{"compound": "Cu", "space_group": "Fm-3m", "system": "(111) surface, 10.3 Å film", "method": "PW91", "density of electronic states g(E) within roughly 0.2 eV on either side of the Fermi level [states/eV per atom]": 0.305}
{"compound": "B2 ScAl", "system": "Ta_Sc, on 1 of 16 sublattice sites", "method": "PET-MAD-S 1.6 (machine-learned potential)", "ΔE_sub [eV]": 1.26}
{"compound": "copper diselenide", "space_group": "Pnnm", "method": "DFT (PBEsol)", "cell volume per atom [Å³/atom]": 18.9, "measured": "volume 19.43 Å³/atom (diffraction)"}
{"compound": "Ga1 In1 N3 Sc1", "space_group": "P3m1", "system": "Zn_Ga, on 1 of 4 sublattice sites", "method": "SevenNet-0 (machine-learned potential)", "ΔE_sub [eV]": 1.58}
{"compound": "C15b ZrNi₅", "system": "Va_Ni⁰ (16-fold site), 24-atom host supercell", "method": "AM05", "remark": "doubtful", "density of electronic states g(E) within roughly 0.4 eV on either side of the Fermi level [states/eV per atom]": 1.137, "spin polarisation of the electronic states near the Fermi level [%]": -7.67}
{"compound": "Mn1 Na1 Sb1", "space_group": "P4/nmm", "method": "DFT (PBEsol)", "lattice constant a [Å]": 4.315, "lattice constant c [Å]": 7.402, "measured": "a = 4.478, c = 7.555 Å (neutron powder diffraction)"}
{"compound": "Al3 Au3 Ni2", "space_group": "P4mm", "system": "(110) surface plane, d_slab = 11.5 Å", "method": "DFT (PBE)", "density of electronic states g(E) within roughly 0.2 eV on either side of the Fermi level [states/eV per atom]": 0.443}
{"compound": "Co4 Hf1 Mo1", "space_group": "F-43m", "system": "Mo_Co⁰, 24-atom host supercell", "method": "DFT (PBEsol)", "average outward relaxation of the first-neighbor shell around the defect [Å]": 0.023, "largest displacement of a host atom [Å]": 0.120}